Within PBE, MoWSTe3 (space group P3m1) (uniaxial strain ∥ [11-20]: +2%) is found to have a calculated band gap of 0.3 eV. Within CHGNet 0.3.0 (machine-learned potential), MoTiPb2O6 (space group P4/mmm) is found to have an elastic constant C11 of 231.2 GPa, an elastic constant C12 of 124.4 GPa, an elastic constant C13 of 124.3 GPa, an elastic constant C33 of 231.7 GPa and an elastic constant C44 of 0.28 GPa. Within LDA, wurtzite zinc(II) oxide (space group P63mc) (uniaxial strain ∥ [0001]: +1.2%) is found to have a volume of 11 Å³ per atom. Experimentally, unstrained ZnO (P63mc) has a volume of 11.90 Å³/atom (293 K, diffraction). Within vdW-DF-cx, rock-salt lead sulphide is found to have a Poisson's ratio (Hill average) of 0.267, a longitudinal speed of sound in a polycrystal of 3.657 km/s, a transverse speed of sound in a polycrystal of 2.062 km/s and an elastic Debye temperature of 229.0 K. Experimentally, it has a Poisson's ratio of 0.28 (galena, isotropic mean value for mineral), a longitudinal speed of sound of 3.45 km/s (300 K, ultrasonic pulse-echo), a transverse speed of sound of 2.049 km/s (295 K, Voigt-Reuss-Hill average of measured elastic constants) and a Debye temperature of 228 K. Within SevenNet-l3i5 (machine-learned potential), Zn2HfBa (space group P4/mmm) (remark: doubtful: it relaxed to a cell whose proportions differ from the given one's by over 8%) is found to have a lowest optical phonon at the zone centre (negative if imaginary) of 63.00 cm⁻¹. Hf2SiN4 (space group I-42d) was studied in PBEsol, where its volume equals 12 Å³ per atom. Within PBEsol, CuS (space group P63mc) (at 12 GPa) is found to have a lattice constant a of 3.411 Å, a lattice constant c of 12.07 Å, a density of 5.220 g/cm³, a mean distance to the nearest neighbour of 2.140 Å and a mean distance from the Cu site to its 4 nearest neighbours of 2.152 Å. When CuS (covellite, P63/mmc) at ambient pressure is measured, the density is 4.7 g/cm³ (specific gravity of mineral). Within rev-vdW-DF2, Al2GaBN4 (space group Pmm2) (pressurized to 2 GPa) is found to have a lattice constant a of 2.976 Å, a lattice constant b of 6.448 Å, a lattice constant c of 5.280 Å, a density of 3.122 g/cm³, a mean distance to the nearest neighbour of 1.672 Å and a shortest distance from B to its first shell of neighbours of 1.473 Å. Mg2CaAs2 (space group P-3m1) (+1.6% (0001) biaxial strain, out-of-plane dimension fixed) was studied in HSE06@PBE, where its calculated smallest direct gap equals 2.161 eV. Within PBEsol, Co6WAl (space group P-6m2) is found to have a density of states within about 0.2 eV of the Fermi level of 1.220 states/eV per atom, a spin polarisation near the Fermi level of -45.37 % and a largest spin moment on one atom of 0.956 μB. A two-dimensional crystal of SnVS4 (uniaxially strained in-plane by +2%, normal to a shortest lattice vector) was studied in PBE, where its magnetic moment equals 0.1 μB per atom. Within PBEsol, a sheet of WMoTe4 (remark: doubtful) is found to have an electron effective mass of 0.50 electron masses. Within PBEsol, TaLi2SbO6 (space group R-3) is found to have a formation energy of -2.3 eV per atom. MgGeN2 (magnesium germanium nitride) (space group P3m1) was studied in LDA (remark: doubtful), where its hole mass (harmonic mean over directions) equals 0.507 m_e. WMoGeSi3 (space group P4mm) (+3.6% biaxial strain in the (001) plane, other dimensions held) was studied in PBE, where its density of states within about 0.4 eV of the Fermi level equals 0.163 states/eV per atom, its energy relative to the unstrained cell equals 50.07 meV/atom and its mean in-plane stress, positive in tension equals 14.68 GPa. Within PET-OMat-S (machine-learned potential), Sn4SeTe3 (space group P4/mmm) (-4.5% (001) biaxial strain) (remark: without LO-TO splitting) is found to have a highest zone-center phonon of 105 cm⁻¹.